Crystal; Symmetry; Method; Cell volume per atom [Å3/atom]; experimental value
GdCr2Si2; I4/mmm; r2SCAN; 17.2; -
VWMo; I4mm; r2SCAN; 14.8; -
C24H20AsI; I-4; r2SCAN+rVV10; 10.4; volume = 11.09 Å³/atom (294 K, diffraction)
Ca3Pd4Sn7; C2/m; r2SCAN; 22.9; -